DFT results

Crystal, Symmetry, Case, Method, V/N [Å³ per atom], observed
CsCl-type rubidium iodide, Pm-3m, under biaxial strain of +2% in the (001) plane, RPBE, 53, unstrained RbI (Fm-3m): volume = 49.21 Å³/atom (diffraction)